Calculated properties

PBEsol predicts that TiNbRu2 (P4/mmm) (remark: without LO-TO splitting) has an ω$_{max}$(Γ) of 297 1/cm.
PBEsol gives wurtzite zinc(II) oxide (P6$_3$mc, #186) (under uniaxial strain of +2.25% in the [0001] direction, other dimensions fixed) (remark: without LO-TO splitting) an ω$_{max}$(Γ) of 521 1/cm. In experiments on ZnO (P63mc), the highest zone-centre phonon is 552 cm⁻¹ (the silent B1 mode, at 10 K, by inelastic neutron scattering, on a single crystal).
PBEsol gives B2 AuZn (under an applied pressure of 10 GPa) (remark: without LO-TO splitting) an ω$_{max}$(Γ) of 171 1/cm.
PBEsol gives Ge$_2$Si (I4$_1$/amd, #141) ((001) in-plane biaxial strain of +2%) (remark: without LO-TO splitting) an ω$_{max}$(Γ) of 388 1/cm.
PET-OMAD-S (machine-learned potential) gives C (Fd-3m) (at 12 GPa) (remark: without LO-TO splitting) an ω$_{max}$(Γ) of 1312 1/cm. Measurements on C (diamond, Fd-3m) at ambient pressure find a highest zone-centre phonon of 1332 cm⁻¹ (single crystal, Raman).
LDA gives B1 tantalum monocarbide (remark: without LO-TO splitting) an ω$_{max}$(Γ) of 569 1/cm.
r2SCAN predicts that HfNbSi2 (R-3m) (remark: without LO-TO splitting) has an ω$_{max}$(Γ) of 377 1/cm.
PBEsol gives rock-salt lithium fluoride (+3% [001] uniaxial strain) (remark: without LO-TO splitting) an ω$_{max}$(Γ) of 338 1/cm. Experiment gives unstrained LiF (Fm-3m) a highest zone-centre phonon of 305.2 cm⁻¹.
PBEsol predicts that ordered ZnSe$_{0.5}$Te$_{0.5}$ (P$\bar{4}$m2, #115) (under an applied pressure of 2 GPa) (remark: without LO-TO splitting) has an ω$_{max}$(Γ) of 210 1/cm.
PET-MAD-S 1.6 (machine-learned potential) predicts that AuPd$_2$InSn$_2$ (P$\bar{3}$m1, #164) (remark: without LO-TO splitting) has an ω$_{max}$(Γ) of 175 1/cm.
PET-OMAD-S (machine-learned potential) gives calcite-type aluminum orthoborate (remark: without LO-TO splitting) an ω$_{max}$(Γ) of 1239 1/cm.
PBEsol predicts that TaTiC (P3m1, #156) (remark: without LO-TO splitting) has an ω$_{max}$(Γ) of 645 1/cm.